Formula & Symmetry & Case & Theory & Cell volume per atom [Å³/atom] & observed \\
\hline
strontium stannate & Imma, no. 74 & under 5 GPa & PET-MAD-S 1.6 (machine-learned potential) & 12.9 & SrSnO3 (Pnma) at ambient pressure: volume 13.07 Å³/atom (diffraction) \\